At the MACE-MPA-0+D3(BJ) (machine-learned potential) level, Bi<sub>3</sub>ScSb<sub>2</sub>Se<sub>9</sub> [P3m1] shows a bulk modulus B of 38 GPa.
According to SCAN, Ca<sub>2</sub>B<sub>2</sub>SiO<sub>7</sub> [P-42<sub>1</sub>m] (remark: doubtful: it includes the strain energy of another functional's geometry) has a formation energy per atom of -3.16 eV atom⁻¹.
According to HSE06, MgGaSiN3 [Cc] (+2% biaxial strain in the (001) plane, other dimensions held) has an average nearest-neighbor distance ⟨d<sub>NN</sub>⟩ of 1.844 Å, a shortest Si nearest-neighbour distance of 1.734 Å and a d<sub>max</sub> from Si to its first coordination shell of 1.783 Å.
According to PBEsol+SOC, VW<sub>2</sub>S<sub>4</sub>Te<sub>2</sub> [P3m1] has a near-Fermi-level density of states (DOS, window half-width ≈ 0.2 eV) of 0.285 states/eV per atom, a maximum spin magnetic moment on a single atom of 0.629 μB and a max. abs. orbital moment on a single atom of 0.016 μB.
According to HSE06, Ga<sub>5</sub>InB<sub>2</sub>P<sub>8</sub> [R3m] (uniaxially strained by -1.6% along [0001]) has a calculated bandgap of 0.78 eV.
According to PBEsol, aluminum tetraoxycarbide [Cmc2<sub>1</sub>] (shear strain of +6.75% between the [010] and [100] directions) has an electron band mass of 0.38 m0.
According to rev-vdW-DF2+SOC, NdOBiS<sub>2</sub> [P4/nmm] has a near-Fermi-level density of states (DOS, window half-width ≈ 0.2 eV) of 0.887 states/eV per atom, a maximum spin magnetic moment on a single atom of 2.763 μB and a max. abs. orbital moment on a single atom of 2.189 μB.
At the HISS level, C<sub>2</sub>H<sub>7</sub>ClN<sub>4</sub>O<sub>4</sub>Se [P-1] shows a calculated bandgap of 4.45 eV.
According to BEEF-vdW, WCr<sub>6</sub>Si [Pm-3] has a near-Fermi-level density of states (DOS, window half-width ≈ 0.2 eV) of 1.011 states/eV per atom.
At the r2SCAN+SOC level, CaIrO3 [P6322] (+1.5% biaxial strain in the (0001) plane) (remark: doubtful) shows a total energy per atom referenced to zero strain of 3.351 meV per atom.
At the HSE06 level, SnCoMnZr [F-43m] shows a min. optical phonon freq. at Γ (imag. as negative) of 201.1 cm⁻¹.
According to BEEF-vdW, Hf<sub>2</sub>Ti<sub>3</sub>W<sub>2</sub>N<sub>7</sub> [R3m] has a near-Fermi-level density of states (DOS, window half-width ≈ 0.4 eV) of 0.454 states/eV per atom.
Experimentally, CaAgAs (P-62m) has a volume of 21.32 Å³/atom (diffraction). At the PBEsol level, CaAgAs [P-6m2] shows a mean atomic volume of 22.4 Å3/atom.
At the PBEsol level, ZrTiV2Pd12 [I4/mmm] shows a formation energy per atom of -0.49 eV atom⁻¹.
At the HSE12 level, Hf2FeIn [P4/mmm] shows a calculated bandgap of 0.00 eV.
According to HSE06, KGeO [I4/mmm] has a near-Fermi-level density of states (DOS, window half-width ≈ 0.2 eV) of 0.214 states/eV per atom.
According to PBEsol, Y<sub>4</sub>AsP<sub>2</sub>Sb [Imma] (ordering with Imma symmetry, 62% of pairs unlike) has a calculated bandgap of 0.00 eV.
At the AM05 level, NbTaN<sub>2</sub> [P-3m1] shows a mean atomic volume of 10.7 Å3/atom.
At the HSE06 level, PbSbSe2I [C2/m] shows a formation energy per atom of -0.47 eV atom⁻¹.
As measured, PbSnO3 (phase not stated) has a density of 8.1 g/cm³. At the r2SCAN+rVV10 level, PbSnO3 [R-3c] shows a ρ<sub>calc</sub> of 9.239 g/cm^3, an average nearest-neighbor distance ⟨d<sub>NN</sub>⟩ of 2.158 Å, a unit-cell edge length a of 5.771 Å, a c lattice constant of 13.98 Å and a shortest distance between lead and a neighbouring atom of 2.546 Å.
At the r2SCAN level, triclinic BeAg2GeTe3S [#1] (at the lattice parameters of BeAg2SnTe3S) shows an onset of the high-absorption region (α ≥ 10/μm) of 1.359 eV, a reflectivity at 589 nm of 25.05 %, a refractive index n (λ = 589 nm) of 2.647, an absorption index k at 589 nm of 0.908, a refractive index n (λ = 193 nm) of 1.662 and an absorption index k at 193 nm of 1.926.
At the HSE06 level, HfCsCl<sub>3</sub> [P6<sub>3</sub>/mmc] shows a calculated bandgap of 0.00 eV.
In the lab, Na3AlF6 (P21/c) at ambient pressure shows a volume of 11.75 Å³/atom (diffraction). According to LDA, Na3AlF6 [I4/mmm] (at 10 GPa) has a mean atomic volume of 11.7 Å3/atom.
At the PBEsol level, Pt<sub>7</sub>MnSi<sub>2</sub> [I4/mmm] (uniaxially strained by -3% along [001]) shows a mean lateral strain ε<sub>lat</sub> of 1.115 %.